Pd3Bi2S2 [I213], neutral Bi interstitial, 28-atom cell, from the pure elements by SCAN+rVV10 (remark: doubtful: it includes the strain energy of another functional's geometry) => formation energy 2.85 eV
WRu3Si2 [P4/mmm] by GGA-PBEsol => elastic stiffness coefficient c33 479.8 GPa, elastic stiffness coefficient c44 124.6 GPa, Hill-averaged Poisson ratio 0.297
Sr2MgTeO6 [C2/m], Se_O (5-fold site), sublattice concentration 1/24 by r²SCAN+rVV10 (remark: doubtful: it includes the strain energy of another functional's geometry) => ΔE_sub 5.55 eV
TaH2 (tantalum dihydride) [Fm-3m], (111) face, slab thickness = 15.6 Å by DFT-LDA => E_vac − EF 4.39 eV
K4AgCl5(110) [I4], slab thickness = 13.5 Å by r2SCAN meta-GGA => calculated band-gap energy 3.62 eV
Mg2La3In4 [C2/m] by HSE06 hybrid DFT => electronic density of states near the Fermi level (within about 0.4 eV) 0.489 states/eV per atom
VCo2NiSi5(11-20) [P3m1], slab thickness = 3.8 Å by vdW-DF-C09 (remark: doubtful: it includes the strain energy of another functional's geometry) => surface formation energy 2.32 J/m^2
Cu2InAlS2Se2(100) [C2], slab thickness = 11.0 Å by DFT-LDA (remark: doubtful: it includes the strain energy of another functional's geometry) => surface formation energy 1.00 J/m^2
MnCuGa(11-20) [P-6m2], slab thickness = 8.1 Å by HSE06 hybrid DFT => electronic density of states near the Fermi level (within about 0.2 eV) 0.306 states/eV per atom, electron spin polarization in an energy window around EF -28.32 %, maximum local spin moment 4.194 Bohr magnetons
Zr4FeNi [I422] by GGA-PBEsol => electronic density of states near the Fermi level (within about 0.4 eV) 1.212 states/eV per atom
La2Au3AgAl4 [P-4m2], neutral V_Au (5-fold site), 30-atom host supercell by GGA-PBEsol => electronic density of states near the Fermi level (within about 0.4 eV) 0.602 states/eV per atom
Tl2GeF6 (thallium hexafluorogermanate) [P-3m1], (11-20) face, slab thickness = 8.7 Å by DFT-LDA => calculated direct band gap 4.674 eV
La2Cu2P3 [P-1], S_P (8-fold site), sublattice concentration 1/12 by r2SCAN meta-GGA => unit-cell edge length a 4.029 angstrom, unit-cell edge length b 7.834 angstrom, c lattice constant 9.754 angstrom, average nearest-neighbor distance at the 2-coordinate dopant site 2.695 angstrom, relative variation of the volume per atom 1.958 %
CrO2F2 [P21/c], Nb substituting for Cr, 1 in 8 by optB88-vdW (remark: doubtful: this method may have relaxed the cell to another structure than the given one) => calculated largest energy gap near the Fermi level 1.195 eV, calculated electronic gap between occupied and empty levels 1.195 eV
α-cristobalite BeF2 [P41212], (001) surface, 5.0 Å film by TPSS => IP 9.43 eV
La2Os4GaCu3C2 [I4mm] by r2SCAN meta-GGA (remark: doubtful: the cell and its end members may not have kept one structure) => energy relative to the composition-weighted average of LaOs2Ga2C and LaOs2Cu2C in their P4/mmm forms -33.57 meV/atom
TaMoS3Se [P-3m1], neutral Se-on-S antisite (site 3 of 3), 36-atom cell by r²SCAN+rVV10 => mean outward displacement of first-shell atoms from the defect site 0.046 angstrom, maximum host-atom displacement Δr_max 0.059 angstrom
Pd2Au2Al(101) [I4/mmm], slab thickness = 8.6 Å by optB88-vdW => E_vac − EF 4.89 eV
Zr4NbN5 [R-3m], neutral Nb_Zr (site 1 of 2), 30-site supercell, all Δμ = 0 relative to the elemental phases by HSE06 hybrid DFT (remark: doubtful: it includes the strain energy of another functional's geometry) => formation energy 1.27 eV
InBiO2, slab cut parallel to the (10-10) plane, ≈9-Å-thick layer, indices in the ordered crystal's lattice basis by GGA-PBEsol (remark: doubtful) => E_vac − EF 4.29 eV
Mg6MnGa2, slab cut parallel to the (10-10) plane, film thickness ~14 Å, plane indexed on the ordered lattice, Sn replacing the outermost Ga atoms by GGA-PBEsol => calculated band-gap energy 0.00 eV
PtNi2, (010) film, about 11 Å thick by HISS => calculated band-gap energy 0.00 eV
Hf6C [P-31m], Ge substituting for C, 1 in 4 by r2SCAN meta-GGA => electronic density of states near the Fermi level (within about 0.4 eV) 0.746 states/eV per atom
LaCoPO (lanthanum cobalt phosphide oxide) [P4/nmm] by MS0 => net spin moment 0.13 Bohr magnetons per atom [measured: saturation moment per atom = 0.075 μB (1111-type tetragonal, powder, 5 K, SQUID dc magnetization)]